DFT results

## C6H28N6S6Sn2 (P-1)
r²SCAN results
calculated lowest direct bandgap: 3.185 eV

## Be3Pb3S2Se4 (No. 8), +1.5% [010] uniaxial strain, lateral dimensions fixed
TASK results
remark: doubtful
me*: 1.08 m_0

## magnesium mercury zinc selenide (MgHg4Zn3Se8) (No. 156)
r²SCAN results
average volume per atom: 26.5 A^3/atom

## hcp Co (No. 194)
DFT-LDA results
net magnetic moment μ: 1.64 Bohr magnetons per atom
lab value: saturation moment per atom = 1.72 μB (single crystal, Magnetization curves down to 2.4 K)